Calculated properties

Sn$_{2}$GaIn$_{6}$ (P$\bar{3}$m1); r2SCAN; theoretical electronic band gap: 0.0 eV
Pd$_{4}$NiSr$_{2}$Ge$_{3}$ (P$\bar{4}$m2); HSE06; theoretical electronic band gap: 0.0 eV
PaEr$_{3}$Rb$_{3}$S$_{8}$ (R$\bar{3}$m); r2SCAN+rVV10 (remark: 4f levels left out); theoretical electronic band gap: 0.6 eV
La4FeSb2S10 (Pbcm); HSE06; theoretical electronic band gap: 2.0 eV; vs expt.: La4FeSb2S10 (phase not stated): optical gap = 1.0 eV
Ce4Rh12Si (Im-3m); r2SCAN; theoretical electronic band gap: 0.0 eV
RbIn2NpI6 (R3); r2SCAN+U; theoretical electronic band gap: 2.2 eV
TlCuMnTe2 (I-4m2); HSE06; theoretical electronic band gap: 1.1 eV
Li$_{2}$GeF$_{6}$ (P321); HSE06; theoretical electronic band gap: 9.1 eV
MnCuBr$_{6}$ (P$\bar{1}$); r2SCAN+U+rVV10; theoretical electronic band gap: 0.0 eV
Sn$_{2}$PtCdO$_{6}$ (Cmmm); HSE06; theoretical electronic band gap: 0.2 eV
Ga$_{2}$K$_{2}$As$_{2}$O$_{7}$ (P$\bar{3}$m1); HSE06; theoretical electronic band gap: 5.5 eV
BiPdY (P6$_{3}$mc); HSE06; theoretical electronic band gap: 0.0 eV; vs expt.: BiPdY (F-43m): band gap = 0.1 eV (4.6 K, scanning tunnelling spectroscopy)